First-principles data

Experiment gives unstrained NiSi (Pnma) a volume of 12.10 Å³/atom (diffraction). At the LDA level, B20 NiSi [P2_13] (-1% (001) biaxial strain) shows a volume of 10.9 Å³/atom. At the RPBE level, hexagonal AgIn [P-6m2] (under uniaxial strain of +1.5% in the [11-20] direction) shows a volume of 22.5 Å³/atom. Experimentally, unstrained SiC (F-43m) has a volume of 10.35 Å³/atom (diffraction). At the GFN1-xTB (tight binding) level, 3C-SiC [F-43m] (-2% biaxial strain in the (111) plane) shows a volume of 10.9 Å³/atom. At the PBEsol level, HfNb2N3 [P-3m1] shows a volume of 10.8 Å³/atom. According to PBE, trigonal LiAu2 [P-3m1] (+3.6% (0001) biaxial strain) has a volume of 17.2 Å³/atom. Experiment gives Au (Fm-3m) a volume of 16.96 Å³/atom (diffraction). According to EAM (force field), Au [Im-3m] has a volume of 17.0 Å³/atom. According to MACE-MPA-0 (machine-learned potential), monoclinic In3Ag5O4 [Cm] (remark: doubtful: it relaxed to a cell whose proportions differ from the given one's by over 8%) has a volume of 19.5 Å³/atom. According to PBEsol, monoclinic GeSiO4 [Pc] (under uniaxial strain of +1.5% in the [010] direction) has a volume of 15.4 Å³/atom.